Simulation summary

Calculations on RbAsCl3F (space group P1, no. 1) with TASK yield a calculated energy band gap of 4.64 eV. With PET-OMAD-S (machine-learned potential), we obtain for Ti3Pt3Ge2Sn (space group I-4m2, no. 119) a wavenumber of the lowest-lying optical phonon at the Brillouin zone centre (negative if imaginary) of 76.25 cm⁻¹. Calculations on AgGaP2S6 (space group C2) with HLE17 (remark: doubtful) yield a harmonic average of the effective mass of holes over crystal directions of 1.036 m_0. Calculations on ScIn2AlN4 (space group Cmmm, no. 65) with HSE06 yield a longest N–X distance (X = first-shell neighbor) of 2.366 angstrom. With r2SCAN+D3(BJ), we obtain for SnMoS4 (space group Pm, no. 6) a ΔEf of -0.47 eV per atom. Calculations on MgHfO3 (space group Cmcm, no. 63) with HSE06 yield a ΔEf of -3.09 eV per atom. With MACE-MPA-0 (machine-learned potential), we obtain for MnPb4 (space group Im-3m, no. 229) (remark: without LO-TO splitting) an ω_max(Γ) of 119 cm⁻¹. In experiments on unstrained HfO2 (P21/c), the volume is 11.53 Å³/atom (diffraction). With PET-MAD-S 1.6 (machine-learned potential), we obtain for ferroelectric orthorhombic HfO2 (-3% uniaxial strain along [010]) a cell volume per atom of 11.0 A^3/atom. With r²SCAN, we obtain for Sc2In3Ga3N8 (space group P3m1, no. 156) a ΔEf of -0.69 eV per atom. With LC-ωPBE, we obtain for Cd3ZnSe3Te (space group Pm, no. 6) (-2.4% biaxial strain in the (010) plane, other dimensions held) a calculated minimum direct band gap of 6.354 eV. With PBEsol, we obtain for Al2CTe (space group P-4m2, no. 115) a ΔEf of -0.02 eV per atom. Calculations on ZnInAlTe4 (space group I-4) with PET-MAD-S 1.6 (machine-learned potential) yield a C44 of 27.23 GPa, a Poisson's ratio (Voigt–Reuss–Hill average) of 0.234, a polycrystalline longitudinal elastic wave velocity vl of 3.239 km/s, a shear sound speed (polycrystalline) of 1.908 km/s and a θD from the mean sound velocity of 196.7 K. Calculations on ordered PbGe3.5Si1.5 (space group P3m1, no. 156) with HISS yield a density of electronic states g(E) within roughly 0.4 eV on either side of the Fermi level of 0.081 states/eV per atom. Calculations on Ca2TlIO6 (space group R3, no. 146) with SevenNet-0 (machine-learned potential) yield a ΔEf of -1.62 eV per atom. Calculations on Na2GaAlO4 (space group I-4, no. 82) with PET-MAD-S 1.6 (machine-learned potential) yield a C44 of 62.49 GPa, a Poisson's ratio (Voigt–Reuss–Hill average) of 0.302, a polycrystalline longitudinal elastic wave velocity vl of 6.094 km/s, a shear sound speed (polycrystalline) of 3.247 km/s and a θD from the mean sound velocity of 465.6 K. With r2SCAN+SOC, we obtain for Ir2CuAl (space group P4mm) a density of electronic states g(E) within roughly 0.2 eV on either side of the Fermi level of 0.699 states/eV per atom and a mean Fermi speed of 3.483 10⁵ m/s. Calculations on CSi3 (space group R3m, no. 160) with r²SCAN yield a cell volume per atom of 14.7 A^3/atom. With SevenNet-l3i5 (machine-learned potential), we obtain for Zr2NbMoC3 (space group R3m, no. 160) a ΔEf of -0.48 eV per atom. Calculations on BaZnTe2O7 (space group Ama2) (-2% biaxial strain in the (001) plane) with r²SCAN yield a total energy per atom referenced to zero strain of 7.505 meV/atom and an average in-plane stress (tensile positive) of -4.362 GPa. With r2SCAN+rVV10, we obtain for Zr3SSeTe4 (space group P3m1, no. 156) an a-axis length of 3.898 angstrom, a c of 19.66 angstrom, a mass density of 5.746 g cm⁻³, a mean nearest-neighbour distance of 2.782 angstrom, a distance from sulfur to the closest atom in its first coordination shell of 2.576 angstrom and a longest S–X distance (X = first-shell neighbor) of 2.576 angstrom. With HSE06, we obtain for Nb4Pd (space group Fmmm) a density of electronic states g(E) within roughly 0.4 eV on either side of the Fermi level of 0.838 states/eV per atom. Calculations on FrScO2 (space group P63/mmc) with r²SCAN yield a harmonic average of the effective mass of holes over crystal directions of 0.894 m_0. With PBEsol, we obtain for SrAuP (space group P-6m2, no. 187) a bulk elastic modulus of 73 GPa. Calculations on ZrIrGe (space group P-6m2) with PBEsol yield a ΔEf of -0.86 eV per atom.